First-principles data

Ge1 O8 Ti3 (C2/m, #12) was studied in r2SCAN, where its speed of sound (shear waves, polycrystal) equals 5.164 km/s and its Debye temperature ΘD from the average sound velocity equals 791.2 K.
Si (C2/m) was studied in PBEsol, where its mean atomic volume equals 20.9 Å^3/atom. In experiments on Si (Fd-3m), the volume is 20.02 Å³/atom (300 K, diffraction).